DFT (LDA) gives SnSrO2 [P4mm, #99] a me* of 0.32 m₀. PBE+U gives Mn8KO13 [R-3, #148] a net magnetization of 1.41 μB per atom. PBE+D3(BJ) predicts that Mg2AsI [R3m] has a volume per atom of 30.6 Å^3/atom. DFT (PBE) predicts that PbHfO4 [P-4m2, #115] has a volume per atom of 12.5 Å^3/atom. MACE-MPA-0 (machine-learned potential) gives Mg6SeTe5 [Cmmm] a lowest optical phonon frequency at Γ (imaginary shown as negative) of -91.30 cm⁻¹. DFT (LDA) predicts that Cd3B2Ge3C2 [P-6m2] (at 3 GPa) has a calculated band gap Eg of 0.00 eV. DFT (PBEsol) predicts that a two-dimensional (2D) nanosheet of Sn2GeSe6 (+6% biaxial strain in its plane) has a lowest optical phonon frequency at Γ (imaginary shown as negative) of 57.95 cm⁻¹. rev-vdW-DF2 gives ScB3N4 [Imm2, #44] (at 3 GPa) a volume per atom of 9.7 Å^3/atom. Measurements on unstrained FeAl (Pm-3m) find a band gap of 0 eV (metallic, no gap). DFT (PBE) predicts that B2 iron monoaluminide (+2.4% biaxial strain in the (001) plane, other dimensions held) has a calculated band gap Eg of 0.00 eV. Buckingham (force field) gives anatase titanium dioxide (-2% biaxial strain in the (100) plane) an elastic strain energy of 12.07 meV/atom and a mean in-plane normal stress in the tension-positive convention of -8.977 GPa. PBE+D3(BJ) gives MoTaS2Se2 [P-6m2, #187] (+1.5% uniaxial strain along [1-100]) a unit-cell parameter a of 3.324 Å, a unit-cell parameter c of 12.29 Å, a mass per unit volume of 7.115 g/cc, an avg. NN distance rNN of 2.496 Å, a smallest first-neighbour distance of molybdenum of 2.528 Å and a first-shell Mo bond distance (max.) of 2.540 Å. DFT (PBE) predicts that B2 cobalt aluminide [Pm-3m, #221] (remark: doubtful) has an average DOS within approximately ±0.4 eV of the Fermi level of 0.448 states/eV per atom.